Computed values

GGA-PBEsol predicts that Cu3Fe4YO12 (space group #204) (spins up-up-down-down) (remark: doubtful) has a largest local magnetic moment (spin contribution) of 1.402 Bohr magnetons.
LDA predicts that SnS (space group I4/mmm) has a theoretical band-gap energy of 0.0 eV. When SnS (orthorhombic, Pnma) is measured, the band gap is 1.07 eV (ceramic).
GGA-PBEsol gives MgGeS2 (space group #123) (remark: without LO-TO splitting) a highest phonon wavenumber at q = 0 (without LO–TO splitting) of 251 cm⁻¹.
WC predicts that HfPo (space group #225) (remark: doubtful: it includes the strain energy of another functional's geometry) has a relative energy E_rel vs. the NiAs-type polymorph of 429.2 meV/atom.
r2SCAN+D3(BJ) predicts that Au3K2CsSb2 (space group #166) has a directionally averaged hole effective mass (harmonic mean) of 0.365 mₑ and a median energy of optical transitions of 2.956 eV.
HSE gives Ni2PtSc3 (space group #123) a lowest zone-center optical phonon frequency (negative if imaginary) of 77.62 cm⁻¹.
r²SCAN predicts that A15 SnNb3 (+2% biaxial strain in the (001) plane) has a density ρ of 8.673 g/cc, a mean distance to the closest neighbouring atom of 2.694 Å, a shortest Nb–X distance (X in the first shell) of 2.601 Å, a distance from Nb to its farthest first-shell neighbor of 3.311 Å and an ε_⊥ (normal to the (001) plane) of -1.890 %. Experiment gives unstrained SnNb3 (Cr3Si type, Pm-3n) a density of 8.95 g/cm³.
GGA-PBEsol gives Ag2CaBaAs2 (space group #164) (-0.75% uniaxial strain along [11-20]) a total energy per atom referenced to zero strain of 0.445 meV/atom and a σ_uniaxial (tensile > 0) of -0.758 GPa.
PET-OMat-S (machine-learned potential) predicts that ordered Ba0.75Ca0.25Te (space group #123) has an atomic volume of 42 Å3/atom.
rVV10 gives C26H17F2NO4 (space group #2) (at 4 GPa) a distance from O to its farthest first-shell neighbor of 1.460 Å and a volumetric change of -15.02 %.
r²SCAN gives Hf2LaKO6 (space group #123) (on the lattice of KLaTi2O6) a c33 of 663.1 GPa, a c44 of 70.95 GPa, a VRH Poisson's ratio of 0.334, a polycrystalline longitudinal elastic wave velocity v_l of 7.351 km s⁻¹, a transverse sound velocity v_t of the polycrystalline aggregate of 3.670 km s⁻¹ and a Debye temperature (elastic) of 536.0 K.
GGA-PBEsol predicts that TiTaIrCo5 (space group Pmm2) has a DOS within ~0.2 eV of E_F of 1.007 states/eV per atom, a Voigt–Reuss–Hill shear modulus of 144.5 GPa, an E_Hill of 367.8 GPa, a VRH Poisson's ratio of 0.272, a polycrystalline longitudinal elastic wave velocity v_l of 6.066 km s⁻¹ and a transverse sound velocity v_t of the polycrystalline aggregate of 3.393 km s⁻¹.
GGA-PBEsol predicts that HfZrO2Se2 (space group Pmm2) (at 10 GPa) has a cell parameter a of 3.837 Å, a b lattice parameter of 3.841 Å, a c of 7.304 Å, a density ρ of 7.092 g/cc, a mean distance to the closest neighbouring atom of 2.170 Å and a shortest Se–X distance (X in the first shell) of 2.603 Å.
LDA gives AgGe2As3 (space group #44) a DOS within ~0.2 eV of E_F of 0.168 states/eV per atom.
TM predicts that Pd9Fe7 (space group #139) (remark: not the ground state) has a magnetic moment of 0.2 μB/atom.
GFN1-xTB (tight binding) predicts that RuO2 (space group #12) (+1% biaxial strain in the (001) plane, other dimensions held) has a total energy per atom referenced to zero strain of 2.495 meV/atom and an average of the two in-plane principal stresses (tension taken as positive) of 3.260 GPa.